DFT results

- trigonal AuPbBi in P3m1: MS0 electronic DOS in a window of about ±0.2 eV centered on the Fermi energy 0.439 states/eV per atom, Fermi velocity averaged over the Fermi surface 9.745 10⁵ m/s
- tetragonal Zr₃GeO₈ in I4̄2m: HSE06 unit-cell edge length a 5.003 Å, lattice constant c 10.46 Å, density ρ 6.019 g cm⁻³, average nearest-neighbour interatomic distance 1.940 Å, smallest first-neighbour distance of zirconium 2.042 Å, distance from Zr to its farthest first-shell neighbor 2.232 Å; vs lab value: a = 5.005, c = 10.55 Å (neutron diffraction)
- α-Bi2SeO5 in Aem2, +3% biaxial strain in the (010) plane: HSE06+D3(BJ) theoretical band gap 4.25 eV
- triclinic C₁₆H₂₄Cl₂N₂O₄ in P1̄, biaxial ε∥ = +2%, (001) plane: r2SCAN+D3(BJ)-ATM theoretical minimum direct band gap 1.838 eV
- cubic Ta₅Ti₃ in Im3̄m: HSE06 electronic DOS in a window of about ±0.2 eV centered on the Fermi energy 1.503 states/eV per atom
- orthorhombic Sb₄SeTe₅ in Imm2, at 3 gigapascals: PBEsol (remark: doubtful: it relaxed to a cell whose proportions differ from the given one's by over 8%) volume 28.1 Å3/atom
- orthorhombic BeTl₂TiTe₄ in Fmm2: PBEsol E_form -0.32 eV atom⁻¹
- delafossite LaCuO₂, biaxial ε∥ = +3%, (112̄0) plane: r²SCAN energy relative to the unstrained structure 19.11 meV per atom, mean in-plane stress σ∥ (positive = tensile) 5.512 GPa
- tetragonal AuBSe₂ in I4̄2d: PBEsol E_form 0.07 eV atom⁻¹
- monoclinic Ag₂PuCl₆ in C2/m: r²SCAN largest on-site spin moment 4.391 μB
- CdZn3S3Se in P3m1: LDA volume 20.4 Å3/atom
- monoclinic Sc₂GeO₅ in C2/c, uniaxial strain ∥ [010]: -1%: SG4 volume 12.6 Å3/atom; vs lab value: unstrained Sc2GeO5 (C2/c): volume = 12.69 Å³/atom (diffraction)
- rhombohedral Ag₆Co in R3̄: r²SCAN near-EF spin polarization -15.07 %, Hill-averaged shear modulus GH 31.04 GPa, Young's modulus (Voigt–Reuss–Hill average) 84.97 GPa, stiffness matrix element C11 159.8 GPa, stiffness matrix element C12 86.09 GPa, stiffness matrix element C13 76.65 GPa
- orthorhombic Ca₂CdZnSe₄ in Fmm2: LDA theoretical band gap 1.34 eV
- MnPtPdNi5 in P4/mmm: LDA volume 11.4 Å3/atom
- hexagonal CaCo₅ in P6/mmm: LDA theoretical band gap 0.00 eV
- tetragonal CaAuGa₆ in P4/mmm, at 5 gigapascals: LDA (VWN) electronic DOS in a window of about ±0.2 eV centered on the Fermi energy 0.246 states/eV per atom
- monoclinic LaYTa₂O₈ in P2, applied [010]–[001] shear of +1.2%: PBEsol theoretical minimum direct band gap 4.123 eV
- Sc6PtSe2 in P-62m, on the lattice of Sc6PtTe2: HSE06 theoretical band gap 0.00 eV
- Cu2HgGeS4 in C2: r²SCAN density ρ 5.491 g cm⁻³, average nearest-neighbour interatomic distance 2.310 Å; vs lab value: Cu2HgGeS4 (stannite, I-42m): density = 5.53 g/cm³ (300 K, X-ray)
- zinc-blende BeS: PBEsol+D3(BJ) CBM effective mass 0.35 m₀
- MgSnCl6 in P312: PBEsol bulk modulus 35 GPa
- SnC in R-3m, on the lattice of GeC: TPSS theoretical band gap 0.00 eV
- orthorhombic GeSi₃O₈ in Cmmm, in the SnSi₃O₈ lattice: DD-PBE0 theoretical band gap 5.50 eV